Calculated properties

At the HSE06+D3 level, BiGaO<sub>3</sub> [P4mm] shows an average electron effective mass of 0.36 m₀.

At the r²SCAN level, C<sub>5</sub>Ge<sub>3</sub>Si<sub>4</sub> [P3m1] shows a lattice constant a of 3.052 Å, a lattice constant c of 18.82 Å, a theoretical density of 4.269 g/cm^3 and an average nearest-neighbor distance ⟨d<sub>NN</sub>⟩ of 1.945 Å.

According to HSE, ordered Mg<sub>0.2</sub>Zn<sub>0.8</sub>O [Immm] (+1% isotropic strain within the (001) plane) has a computed energy band gap of 3.0 eV. Measurements on Mg0.2Zn0.8O (wurtzite, P63mc) find a band gap of 3.58 eV (film, 300 K, UV-Vis transmittance and reflectance).

According to GGA-PBEsol, CuHfPd<sub>2</sub> [P4/mmm] has a volume per atom of 15 Å³ per atom.

At the EAM (force field) level, NiTi<sub>2</sub>W<sub>3</sub> [C2] (under an applied pressure of 8 GPa) (remark: doubtful: it relaxed to a cell whose proportions differ from the given one's by over 8%) shows a volume per atom of 15 Å³ per atom.

At the SCAN level, Rb2SnH5F [I4mm] shows a computed energy band gap of 2.3 eV.

According to r²SCAN, Pt2CuAl [P2/m] (+1% uniaxial strain along [001]) has an average DOS within approximately ±0.2 eV of the Fermi level of 0.456 states/eV per atom, an average Fermi velocity of 5.453 10⁵ m/s, a total energy per atom referenced to zero strain of 0.484 meV per atom and a longitudinal stress in uniaxial tension (+) or compression (−) of 1.317 GPa.

According to HSE06+D3(BJ), AlSe<sub>4</sub>Ta [P2/m] has an average DOS within approximately ±0.2 eV of the Fermi level of 0.086 states/eV per atom.

According to HSE, Cd<sub>4</sub>Se<sub>4</sub>SnTe [R3m] (+2.4% isotropic strain within the (0001) plane) has an average DOS within approximately ±0.2 eV of the Fermi level of 0.103 states/eV per atom.

According to HSE, Ba<sub>4</sub>In<sub>3</sub>Mg [R-3m] has a computed energy band gap of 0.0 eV.

At the AM05 level, TaIrP [Pnma] (remark: doubtful: it includes the strain energy of another functional's geometry) shows a formation enthalpy of -0.7 eV atom⁻¹.

At the r²SCAN level, IrLa<sub>2</sub>O<sub>5</sub> [I4/m] (under an applied pressure of 2.5 GPa) shows a lattice constant a of 9.074 Å, a lattice constant c of 5.645 Å, a theoretical density of 7.860 g/cm^3, an average nearest-neighbor distance ⟨d<sub>NN</sub>⟩ of 2.095 Å, a shortest center-to-vertex distance in the Ir coordination polyhedron of 1.927 Å and a maximum distance from Ir to its first-shell neighbors of 1.927 Å.